{"compound": "tetragonal CoLiAs", "space_group": "P4/nmm", "system": "(001) slab, thickness t = 12.1 Å", "method": "DFT (LDA)", "DOS within ~0.2 eV of E_F [states/eV per atom]": 0.756}
{"compound": "monoclinic NiCoRu", "space_group": "P21/m", "system": "(001) slab, thickness t = 12.3 Å", "method": "r²SCAN+rVV10", "DOS within ~0.2 eV of E_F [states/eV per atom]": 1.233, "spin polarisation near the Fermi level [%]": -28.53, "maximum local spin moment [μ_B]": 1.998}
{"compound": "2H-tantalum disulfide", "method": "DFT (PBEsol)", "DOS within ~0.2 eV of E_F [states/eV per atom]": 0.749}
{"compound": "Zr4AgCu", "space_group": "C2/m", "system": "(100) surface, 22.7 Å film", "method": "DFT (LDA)", "DOS within ~0.2 eV of E_F [states/eV per atom]": 0.958}
{"compound": "orthorhombic MoGeSi", "space_group": "Cmmm", "system": "(010) slab, thickness t = 4.0 Å", "method": "DFT (PBE)", "DOS within ~0.2 eV of E_F [states/eV per atom]": 1.309}
{"compound": "AgIn2", "system": "(101) film, about 9 Å thick, with Mg for the outermost In", "method": "revPBE+SOC", "remark": "doubtful", "DOS within ~0.2 eV of E_F [states/eV per atom]": 0.346}
{"compound": "orthorhombic TiHfSi2", "space_group": "Pmc21", "system": "(010) slab, thickness t = 15.3 Å", "method": "DFT (PBEsol)", "DOS within ~0.2 eV of E_F [states/eV per atom]": 0.602}
{"compound": "monoclinic CuNi", "space_group": "C2/m", "system": "(100) slab, thickness t = 8.1 Å", "method": "revPBE", "DOS within ~0.2 eV of E_F [states/eV per atom]": 1.150, "spin polarisation near the Fermi level [%]": -60.09, "maximum local spin moment [μ_B]": 0.356}
{"compound": "orthorhombic TiGeSi", "space_group": "Fdd2", "method": "DFT (PBE)", "DOS within ~0.2 eV of E_F [states/eV per atom]": 0.358}
{"compound": "D019 Co3W", "method": "AM05", "DOS within ~0.2 eV of E_F [states/eV per atom]": 1.012, "spin polarisation near the Fermi level [%]": -0.43, "maximum local spin moment [μ_B]": 0.097}
{"compound": "L10 NiFe", "space_group": "P4/mmm", "method": "DFT (LDA)", "DOS within ~0.2 eV of E_F [states/eV per atom]": 0.659, "⟨v_F⟩ [10⁵ m/s]": 4.346, "spin polarisation near the Fermi level [%]": -43.23, "maximum local spin moment [μ_B]": 2.574, "measured": "NiFe (alloy, Fm-3m): ordered moment 2.6 μB (for Fe, neutron diffuse scattering)"}
{"compound": "hexagonal indium bismuthide (InBi)", "space_group": "P63/mmc", "system": "(10-10) slab, thickness t = 7.2 Å", "method": "DFT (PBEsol)", "DOS within ~0.2 eV of E_F [states/eV per atom]": 0.515}
{"compound": "YGa2", "space_group": "P6/mmm", "system": "(11-20) surface, 6.4 Å film", "method": "DFT (PBE)", "remark": "doubtful", "DOS within ~0.2 eV of E_F [states/eV per atom]": 0.825}
{"compound": "Al", "system": "(311) film, about 11 Å thick, with Ti for the outermost Al", "method": "DFT (PBEsol)", "remark": "doubtful", "DOS within ~0.2 eV of E_F [states/eV per atom]": 0.883}
{"compound": "rocksalt indium arsenide", "space_group": "Fm-3m", "method": "WC", "DOS within ~0.2 eV of E_F [states/eV per atom]": 0.612, "⟨v_F⟩ [10⁵ m/s]": 7.929}
{"compound": "CoPd", "space_group": "Pmmn", "system": "(100) surface, 7.9 Å film", "method": "DFT (LDA)", "DOS within ~0.2 eV of E_F [states/eV per atom]": 1.143, "spin polarisation near the Fermi level [%]": -73.88, "maximum local spin moment [μ_B]": 2.063}
{"compound": "orthorhombic VTiO4", "space_group": "Cmmm", "system": "(100) slab, thickness t = 9.8 Å", "method": "DFT (PBE)", "DOS within ~0.2 eV of E_F [states/eV per atom]": 0.338, "spin polarisation near the Fermi level [%]": 97.35, "maximum local spin moment [μ_B]": 0.749}
{"compound": "tetragonal ZrCo2Si2", "space_group": "I4/mmm", "system": "(100) slab, thickness t = 5.6 Å", "method": "revPBE", "DOS within ~0.2 eV of E_F [states/eV per atom]": 1.054}
{"compound": "tetragonal CoFeCaAs2", "space_group": "I-4m2", "system": "(100) slab, thickness t = 5.8 Å", "method": "PW91", "remark": "doubtful: the cell's symmetry or starting geometry may have kept it from a lower structure", "DOS within ~0.2 eV of E_F [states/eV per atom]": 0.941}
{"compound": "hexagonal MoTaN2", "space_group": "P63/mmc", "system": "(11-20) slab, thickness t = 5.8 Å", "method": "rev-vdW-DF2", "DOS within ~0.2 eV of E_F [states/eV per atom]": 0.416}
{"compound": "tetragonal Co2CaAs2", "space_group": "I4/mmm", "system": "(101) slab, thickness t = 11.0 Å", "method": "DFT (PBEsol)", "DOS within ~0.2 eV of E_F [states/eV per atom]": 0.705, "spin polarisation near the Fermi level [%]": 9.38, "maximum local spin moment [μ_B]": 0.222}
{"compound": "Sn5Ba", "system": "(11-20) surface slab, approximately 8 Å thick, with Au on the outermost Sn sites", "method": "DFT (PBEsol)", "remark": "doubtful", "DOS within ~0.2 eV of E_F [states/eV per atom]": 0.418}
{"compound": "trigonal cobalt ditelluride (CoTe2)", "space_group": "P-3m1", "method": "DFT (LDA)", "DOS within ~0.2 eV of E_F [states/eV per atom]": 0.522, "⟨v_F⟩ [10⁵ m/s]": 5.510}
{"compound": "hexagonal Cu2ScN2Cl", "space_group": "P-6m2", "system": "(11-20) slab, thickness t = 9.5 Å", "method": "AM05", "DOS within ~0.2 eV of E_F [states/eV per atom]": 0.721}